## Sc3Ta3Bi2 (space group Amm2), at 2 GPa
PET-OMAD-S (machine-learned potential) results
volume: 20.0 Å³ per atom

## fcc Ir (space group Fm-3m), at 5 GPa
MEAM (force field) results
volume: 14.0 Å³ per atom
lab value: Ir (Fm-3m) at ambient pressure: volume = 14.15 Å³/atom (diffraction)

## ZnGaAl (space group P4mm)
DFT-PBEsol results
formation energy: 0.08 eV per atom

## TiVSi4 (space group Amm2), +1.2% biaxial strain in the (010) plane
DFT-PBE results
density of states within about 0.2 eV of the Fermi level: 0.502 states/eV per atom

## TiCoAl2 (space group R3m)
PET-OMat-S (machine-learned potential) results
remark: without LO-TO splitting
highest zone-center phonon: 316 cm⁻¹

## Pt2Pd2GeSi (space group Cm), +2.4% uniaxial strain along [010]
DFT-PBE results
density of states within about 0.4 eV of the Fermi level: 0.354 states/eV per atom

## Sc3BN4 (space group P3m1)
PET-OMat-S (machine-learned potential) results
formation energy: -1.17 eV per atom

## HfTiMoN3 (space group P3m1)
PET-OMAD-S (machine-learned potential) results
shear modulus (Hill average): 75.56 GPa
Young's modulus (Hill average): 206.2 GPa
elastic constant C11: 329.6 GPa
elastic constant C12: 186.4 GPa
elastic constant C13: 234.4 GPa
elastic constant C33: 313.8 GPa

## TaNb2VO10 (space group Amm2), under biaxial strain of -1% in the (100) plane
PET-OMat-S (machine-learned potential) results
volume: 16.7 Å³ per atom

## cubic lanthanum cobaltate
DFT-r2SCAN results
lattice constant a: 3.813 Å
density: 7.365 g/cm³
mean distance to the nearest neighbour: 2.064 Å
lab value: a = 3.82 Å (diffraction); LaCoO3 (perovskite, R-3c): density = 7.3 g/cm³ (from unit-cell volume)

## HfZrI8 (space group P2)
PBE+D3(BJ) results
volume: 39.8 Å³ per atom

## Hf5CuSn3 (space group P63/mcm), at 4 GPa
DFT-PBEsol results
volume: 19.3 Å³ per atom

## Ga3Al2N2As3 (space group R3m), under uniaxial strain of -0.75% in the [0001] direction
DFT-PBE results
volume: 18.3 Å³ per atom

## M-YTaO4 (space group C2/c)
DFT (LDA) results
remark: doubtful: it includes the strain energy of another functional's geometry
formation energy: -3.63 eV per atom
lab value: formation enthalpy = -2067 kJ/mol (powder, 298 K, oxide melt solution calorimetry)

## In2AuCl3 (space group P-3m1), at 1.5 GPa
DFT-PBE results
volume: 27.3 Å³ per atom

## SiGe (space group Pmma)
DFT-PBE results
lattice constant a: 3.965 Å
lattice constant b: 3.974 Å
lattice constant c: 5.606 Å
density: 3.786 g/cm³
mean distance to the nearest neighbour: 2.410 Å
shortest distance from Ge to its first shell of neighbours: 2.431 Å

## HfSnSe4, freestanding sheet
DFT-PBE results
work function: 5.71 eV

## ScTaSbP (space group P-6m2), P-6m2 site ordering, fraction of unlike pairs = 35%
MACE-MPA-0 (machine-learned potential) results
formation energy: -0.81 eV per atom

## Sc2InN3 (space group P-3m1)
DFT (LDA) results
formation energy: -1.58 eV per atom

## MgTi2O4 (space group I4/mmm)
DFT-PBE results
density: 3.923 g/cm³
mean distance to the nearest neighbour: 1.829 Å
lattice constant a: 3.852 Å
lattice constant c: 10.50 Å
mean distance from the Ti site to its 9 nearest neighbours: 2.501 Å
lab value: MgTi2O4 (spinel, Fd-3m): density = 4.05 g/cm³ (pycnometry)

## SiO2 (space group Fd-3m), +2.4% uniaxial strain along [001]
DFT-PBEsol results
remark: doubtful
hole mass (harmonic mean over directions): 1.375 m_e

## V3WO8 (space group P2/m)
DFT-PBEsol results
formation energy: -2.37 eV per atom

## CaCd2S3 (space group Cmmm)
DFT-PBEsol results
volume: 23.6 Å³ per atom

## HfSTe (space group R3m)
DFT-PBE results
calculated smallest direct gap: 0.707 eV